| Crystal | Space group | Case | Theory | Volume [Å³/atom] | observed |
|---|---|---|---|---|---|
| tetragonal strontium lead titanium oxide SrPbTi2O6 | #121 | - | PET-OMAD-S (machine-learned potential) | 11.9 | - |
| cubic praseodymium(III) nitride | #225 | under biaxial strain of +0.5% in the (001) plane | PBEsol | 15.5 | unstrained PrN (Fm-3m): volume 16.93 Å³/atom (diffraction) |
| ZrGeO4 | Cmmm | +2% uniaxial strain along [100] | PBEsol | 11.3 | unstrained ZrGeO4 (I41/a): volume 10.41 Å³/atom (diffraction) |
| tetragonal scandium aluminum nitride Sc4AlN5 | #139 | - | r²SCAN | 10.9 | - |